| Crystal | Space group | Theory | Volume [Å³/atom] | experimental value |
|---|---|---|---|---|
| RhKRb2F6 | #225 | rev-vdW-DF2 | 18 | volume 17.48 Å³/atom (diffraction) |